DFT results

r2SCAN+rVV10 run on rhombohedral Cs2Li6HfTe6 (R-3) finished: bulk modulus B0 = 16 GPa
r2SCAN+U run on triclinic MnAl3Cr4O12 (P-1) finished: E_form = -2.68 eV atom⁻¹
derived from a search for surface states (r2SCAN) run on hexagonal Be2AlCN (P6_3/mmc) finished: surface band gap as a percentage of the bulk gap at the semi-local level = 100 %
r2SCAN+rVV10 run on ZnTiN2 (Cm), (11-1) surface (remark: may be polar) finished: γ_surf = 2.00 J/m2
r2SCAN+rVV10 run on orthorhombic bismuth metasilicate (Cmc2_1) finished: bulk modulus B0 = 88 GPa [measured: Bi2SiO5 (monoclinic ferroelectric, Cc): bulk modulus 69 GPa (300 K, high-pressure synchrotron powder XRD)]
r2SCAN+rVV10 run on tetragonal BaSrCuGaO3Se (001) surface (P4/nmm) finished: semi-local DFT ionization potential (IP) = 1.77 eV, electron affinity (semilocal DFT) = 0.89 eV
r2SCAN run on rhombohedral NiZr2Te2 (R-3m) (remark: the magnetic order is undecided) finished: largest local moment = 0.16 μ_B, magnetisation μ0M = 0.06 T, magnitude of the spin polarization at the Fermi level = 38 %, FM stabilisation energy against the most favourable competing order = 2 meV per magnetic atom
r2SCAN run on Ta3GeC2 (P63/mmc) finished: E_form = -0.55 eV atom⁻¹